Simulation summary

Ba4Ti3O10 [Cmce] (-1.2% uniaxial strain along [010]) was studied in MACE-MPA-0 (machine-learned potential), where its energy relative to the unstrained cell equals 1.183 meV/atom and its uniaxial stress, positive in tension equals -2.218 GPa.

tetragonal Na2Li4MnO5 [I4mm, #107] was studied in PBE+U, where its formation energy equals -1.80 eV/atom.

trigonal NaLi2H3 [P-3m1, #164] (-2% uniaxial strain along [11-20]) was studied in GLLB-SC, where its computed smallest direct gap equals 7.508 eV.

Within SevenNet-l3i5 (machine-learned potential), NbRu3O8 [Cmmm] (+2% biaxial strain in the (100) plane) is found to have an energy relative to the unstrained cell of 12.28 meV/atom and a mean in-plane stress, positive in tension of 8.149 GPa.

tetragonal ZnCdO2 [P4/mmm, #123] (+3.6% biaxial strain in the (100) plane, other dimensions held) was studied in LDA, where its density of states within about 0.2 eV of the Fermi level equals 0.117 states/eV per atom, its energy relative to the unstrained cell equals 33.48 meV/atom and its mean in-plane stress, positive in tension equals 12.30 GPa.

Within MACE-MPA-0 (machine-learned potential), rhombohedral ScIn3O6 [R3, #146] is found to have a volume of 12.9 Å³/atom.

monoclinic MgFeSe2 [Cm, #8] was studied in PBE, where its density equals 3.948 g/cm³, its mean distance to the nearest neighbour equals 2.502 Å, its lattice constant a equals 15.27 Å, its lattice constant b equals 4.179 Å, its lattice constant c equals 9.753 Å and its β of the conventional cell equals 105.1 °.

Experiment gives unstrained BaYMn2O5 (P4/nmm) a saturation moment per atom of 0.1056 μB (powder, magnetization). Within r2SCAN, tetragonal BaYMn2O5 [P4/mmm, #123] (+2.4% uniaxial strain along [001]) (remark: not the ground state) is found to have a magnetic moment of 0.97 μB/atom.

trigonal Ga3P2Sb [P3m1, #156] (-1% biaxial strain in the (0001) plane) was studied in PET-OMAD-S (machine-learned potential), where its volume equals 22.3 Å³/atom.

Within PBEsol, trigonal Ga6AsN5 [P31m, #157] (-1.2% biaxial strain in the (0001) plane) is found to have an energy relative to the unstrained cell of 4.178 meV/atom and a mean in-plane stress, positive in tension of -4.302 GPa.

Within LDA, orthorhombic Ru2AsS [Pmm2, #25] is found to have a density of states within about 0.2 eV of the Fermi level of 0.510 states/eV per atom and a mean Fermi velocity of 3.582 10⁵ m/s.

Within PBE0@PBE, a sheet of HfPtS2Se2 (remark: doubtful) is found to have an electron affinity of 4.31 eV.